Simulation summary

According to DFT (r2SCAN), triclinic CsKSb2SSe3 (#1) (biaxial ε∥ = -1.5%, (001) plane) has a low-frequency dielectric constant of 16.8.
At the DFT (r2SCAN) level, monoclinic diindium trioxide (#12) shows an average volume per atom of 13.2 A^3/atom. In experiments on In2O3 (R-3c), the volume is 12.61 Å³/atom (diffraction).